## LiCaAs (P4/nmm, #129)
HSE06 results
calculated lowest direct bandgap: 1.77 eV

## Cs2HgPdCl6 (I4/mmm)
HSE06 results
calculated lowest direct bandgap: 3.05 eV
mass density: 4.09 g/cm3
energy relative to competing phases: 13 meV per atom

## calcium chloride iodide (Pmn2_1, #31)
HSE06 results
calculated lowest direct bandgap: 4.99 eV

## TlCuHfSe3 (Cmcm, #63)
HSE06 results
calculated lowest direct bandgap: 1.34 eV
mass density: 7.83 g/cm3
energy relative to competing phases: -11 meV per atom

## niobium tetrachloride (C2/m, #12)
r2SCAN+rVV10 results
calculated lowest direct bandgap: 1.26 eV

## Sr2CdCl4F2 (P-4m2, #115)
HSE06 results
calculated lowest direct bandgap: 4.80 eV

## NaZnNb3O9 (P3c1, #158)
HSE06 results
calculated lowest direct bandgap: 4.36 eV

## Bi2GeSe4 (R-3m)
HSE06 results
calculated lowest direct bandgap: 0.86 eV

## BaBiS2F (P2_1/m, #11)
HSE06 results
calculated lowest direct bandgap: 1.45 eV

## CsClF2 (P4/mmm, #123)
HSE06 results
calculated lowest direct bandgap: 4.96 eV

## Na2S (R3m)
HSE06 results
calculated lowest direct bandgap: 3.31 eV

## beta2-Na2ThF6
HSE06 results
calculated lowest direct bandgap: 9.23 eV

## trifluorosilanol (P-1, #2)
HSE06 results
calculated lowest direct bandgap: 9.22 eV

## CaGeI4 (Pmma, #51)
HSE06 results
calculated lowest direct bandgap: 1.60 eV

## KBeVO4 (I-4, #82)
HSE06 results
calculated lowest direct bandgap: 5.14 eV

## hafnium diselenide (P-3m1, #164)
HSE06+D3 results
calculated lowest direct bandgap: 2.05 eV
mass density: 7.84 g/cm3
energy relative to competing phases: -186 meV per atom
experiment: smallest direct gap = 2.02 eV (1T, reflectivity), density = 7.46 g/cm³

## Ag2Te3 (Fdd2)
HSE06 results
calculated lowest direct bandgap: 0.70 eV

## Be4AlAsSe4 (I-4, #82)
HSE06 results
calculated lowest direct bandgap: 3.04 eV

## Ca3Sn4Te7 (R3, #146)
HSE06 results
calculated lowest direct bandgap: 1.51 eV

## CsAuS2 (P4/mbm, #127)
HSE06 results
calculated lowest direct bandgap: 2.46 eV

## Cs3RbKI5 (R3m, #160)
r2SCAN+rVV10 results
calculated lowest direct bandgap: 4.41 eV

## Rb3Nb(O2)4 (I-42m)
r2SCAN results
calculated lowest direct bandgap: 3.48 eV

## silica (Cmc2_1, #36)
HSE06 results
calculated lowest direct bandgap: 7.72 eV
experiment: SiO2 (P42/mnm): optical gap = 8.75 eV (single crystal, 290 K, optical absorption threshold)

## PbHgO2 (Pnma)
HSE06 results
calculated lowest direct bandgap: 2.97 eV

## antimonyl iodide (P4/nmm, #129)
HSE06 results
calculated lowest direct bandgap: 2.28 eV

## cubic dicalcium silicide
HSE06 results
calculated lowest direct bandgap: 1.07 eV
mass density: 1.95 g/cm3
energy relative to competing phases: -38 meV per atom
experiment: Ca2Si (PbCl2 type, Pnma): density = 2.17 g/cm³; Ca2Si (Pnma): band gap = 0.9 eV (298 K)

## Zr3Po3Cl14 (P1, #1)
HSE06+D3 results
calculated lowest direct bandgap: 1.76 eV
mass density: 3.87 g/cm3
energy relative to competing phases: 57 meV per atom

## CdI2-type magnesium iodide
HSE06 results
calculated lowest direct bandgap: 4.69 eV

## rhombohedral cesium germanium bromide
HSE06 results
calculated lowest direct bandgap: 1.53 eV

## ZnO2 (Pa-3)
HSE06 results
calculated lowest direct bandgap: 4.60 eV

## CaSnTeO6 (P312)
HSE06 results
calculated lowest direct bandgap: 4.95 eV
mass density: 5.24 g/cm3

## CaAgBr3 (R-3c)
HSE06 results
calculated lowest direct bandgap: 4.44 eV